Calculated properties

crystal & space group & case & method & result & measured \\
\hline
cadmium mercury telluride (CdHg5Te6) & #5 & +2% equibiaxial strain in (001) & DFT (PBE) & calculated E_g 0.6 eV & - \\
beryllium sulfide (BeS2) & #66 & +1.5% equibiaxial strain in (001) & DFT (PBEsol) & lattice parameter along the a axis 5.469 Å; lattice constant b 7.598 Å; lattice parameter c 6.072 Å; density 1.925 g/cm³; mean nearest-neighbor separation 2.092 Å; min. S–1NN distance 2.092 Å & - \\
Mn6ZnGeC2 & #123 & shear strain of +6.75% between the [100] and [001] directions & DFT (PBE) & net spin moment 0.8 μB per atom & - \\
kesterite Cu2ZnSnSe4 & - & -0.75% [001] uniaxial strain & PET-OMAD-S (machine-learned potential) & atomic volume 23 Å3/atom & unstrained Cu2ZnSnSe4 (I-42m): volume 22.93 Å³/atom (diffraction) \\
Pb3CdSSe3 & #160 & - & PET-OMAD-S (machine-learned potential) & elastic stiffness c44 30.95 GPa; Poisson's ratio ν_H in the Hill approximation 0.329; longitudinal wave speed c_L in a polycrystal 3.212 km s⁻¹; v_t (polycrystal) 1.621 km s⁻¹; Debye temperature from elastic constants 182.4 K & - \\
VWCAs & #160 & - & DFT (PBE) & density 10.34 g/cm³; mean nearest-neighbor separation 2.230 Å; lattice parameter along the a axis 3.127 Å; lattice parameter c 18.30 Å; mean distance between the arsenic site and the 6 closest atoms 2.686 Å & - \\
scandium indium gallium nitride (Sc2InGa3N6) & #6 & - & MACE-MPA-0 (machine-learned potential) & atomic volume 11 Å3/atom & - \\
indium aluminum nitride (In3Al5N8) & #8 & - & DFT (PBEsol) & atomic volume 12 Å3/atom & - \\